Computed values

We ran r²SCAN+rVV10 on B8O11Cl2 in Cmc21 and found that its rigidity modulus is 72 GPa and its modulus of elasticity is 174 GPa.
We ran r²SCAN+U on NiZnNaF6 in P1, no. 1 and found that its ρ_calc is 4.05 g/cm^3.
When VNaCs2I6 in C2/m, no. 12 is calculated with r²SCAN+rVV10, the ρ_calc is 4.50 g/cm^3, the formation energy with respect to competing phases is 18 meV/atom and the cohesive energy E_c is 2.93 eV/atom.
When Li2CeSi2 in I4/mmm is calculated with PBE, the ρ_calc is 3.72 g/cm^3, the formation energy with respect to competing phases is 21 meV/atom, the cohesive energy E_c is 3.80 eV/atom and the electronic DOS g(E_F) is 0.81 per eV per atom.
When Th3PN3 in P63mc, no. 186 is calculated with PBE, the ρ_calc is 9.42 g/cm^3, the formation energy with respect to competing phases is -26 meV/atom and the cohesive energy E_c is 7.03 eV/atom.
When Al2MgLa2Ca in Cmmm, no. 65 is calculated with r2SCAN, the ρ_calc is 3.87 g/cm^3, the cohesive energy E_c is 3.40 eV/atom and the electronic DOS g(E_F) is 0.98 per eV per atom.
When Sc2GdLaO6 in Pmn21, no. 31 is calculated with PBE, the maximum atomic magnetic moment μ_max is 6.80 μB, the saturation magnetic polarisation J_s is 0.62 T and the energy of the lowest non-ferromagnetic order relative to the ferromagnetic state is 0.0 meV per magnetic atom.
When RhNbO4 in C2/m (no spin) is calculated with r2SCAN, the E_f is -2.04 eV/atom.
We ran PBE on Co3FeO6 in R3 and found that its maximum atomic magnetic moment μ_max is 0.97 μB, its saturation magnetic polarisation J_s is 0.13 T and its energy of the lowest non-ferromagnetic order relative to the ferromagnetic state is 3 meV per magnetic atom.
When Co2Sr7O10 in Imm2, no. 44 is calculated with r2SCAN, the ρ_calc is 5.24 g/cm^3, the formation energy with respect to competing phases is 33 meV/atom, the cohesive energy E_c is 5.20 eV/atom and the electronic DOS g(E_F) is 0.18 per eV per atom.
We ran r2SCAN on MgK2Si in Cmcm, no. 63 and found that its magnetic moment is 0.00 μ_B/atom.
When Mn3FeO7(OH) in Cm is calculated with r2SCAN, the B_0 is 204 GPa.
We ran r2SCAN on LiCo3Rh4 in I4/mmm and found that its E_f is -0.05 eV/atom.
When LiFeCrOsO6 in R3 is calculated with r2SCAN, the ρ_calc is 6.62 g/cm^3 and the cohesive energy E_c is 5.21 eV/atom.
When LiAlTe2 (lithium aluminum ditelluride) in Pna21, no. 33 is calculated with r²SCAN+rVV10, the magnetic moment is 0.00 μ_B/atom.
We ran r²SCAN+rVV10 on Cs2AgAuCl6 in C2/m and found that its cell volume per atom is 28.8 Å^3/atom. In experiments on Cs2AgAuCl6 (Fm-3m), the volume is 28.53 Å³/atom (diffraction).
We ran HSE06 on SnLiTeI in P3m1, no. 156 and found that its computed band gap is 0.77 eV.
When Rh2CoSe4 in Fd-3m, no. 227 is calculated with r²SCAN+rVV10, the E_f is -0.47 eV/atom.
We ran r²SCAN+rVV10 on TlZn3PS3 in R3m and found that its E_f is -0.61 eV/atom.
When K3Fe2Cl9 in Cm is calculated with r²SCAN+U+rVV10, the cell volume per atom is 24.6 Å^3/atom.
When BiLuNa2S4 in R-3m, no. 166 is calculated with HSE06 with spin-orbit coupling, the E_g,dir − E_g (HSE06+SOC) is 0.22 eV and the HSE06 band gap reduction due to spin-orbit coupling is 0.67 eV.
When NaAgBr2 in P4/mmm is calculated with r2SCAN, the E_f is -1.13 eV/atom.
We ran r2SCAN on NiFe3 in P4/mmm, no. 123 and found that its ρ_calc is 8.11 g/cm^3, its formation energy with respect to competing phases is 23 meV/atom, its cohesive energy E_c is 4.70 eV/atom and its electronic DOS g(E_F) is 0.56 per eV per atom.
We ran PBEsol+DMFT at 600 K with a fixed double counting, paramagnetic on Ni2Co3Y in P6/mmm, no. 191 (double counting: fixed, kelvin: 600) and found that its energy gap from paramagnetic DMFT is 0.0 eV, its DFT+DMFT mass enhancement factor is 2.1, its γ per formula unit (DMFT) is 75.3 mJ/(mol K²), its max. long-lived local moment m_z (DMFT, PM phase) is 0.7 μB and its maximum root-mean-square z component of the instantaneous local moment in DMFT is 1.59 μB.
When HB3O5 in Pca21 is calculated with r2SCAN, the E_f is -2.28 eV/atom.
We ran r²SCAN+rVV10 on Cs2Co2O5 in R-3m and found that its maximum atomic magnetic moment μ_max is 2.63 μB, its saturation magnetic polarisation J_s is 0.00 T and its energy of the lowest non-ferromagnetic order relative to the ferromagnetic state is -557 meV per magnetic atom.
When AuCsO2 in Cmcm, no. 63 is calculated with r²SCAN+rVV10, the ρ_calc is 6.39 g/cm^3 and the cohesive energy E_c is 3.46 eV/atom.
When CdMg3S4 in Pmn21, no. 31 is calculated with HSE06, the computed direct band gap is 3.87 eV.
When BiTl2Ba5 in I4/mcm, no. 140 is calculated with r²SCAN+rVV10, the cell volume per atom is 42.7 Å^3/atom.
When FeNiBa2O6 in P4/mmm, no. 123 is calculated with r2SCAN, the ρ_calc is 6.67 g/cm^3, the cohesive energy E_c is 4.99 eV/atom and the electronic DOS g(E_F) is 0.542 per eV per atom.
We ran PET-OMat, harmonic, on a structure that the potential relaxed and DFT didn't on GdPdAs in R3m and found that its minimum optical mode frequency at Γ from a machine-learning force field (MLFF, imaginary modes negative) is 30 cm-1, its highest Γ-point phonon frequency without LO-TO splitting (machine-learning potential) is 203 cm-1, its lowest cell-doubling zone-boundary phonon frequency (MLIP, imaginary modes shown as negative) is 16 cm-1, its largest imaginary phonon frequency from a machine-learning potential (given as negative, 0 if none) is 0 cm-1, its upper limit of the phonon spectrum predicted by an ML potential is 225 cm-1 and its average phonon frequency from a machine-learning interatomic potential is 116 cm-1.
We ran r²SCANh on Tc2PrNaO6 in Pmn21, no. 31 and found that its cell volume per atom is 11.8 Å^3/atom.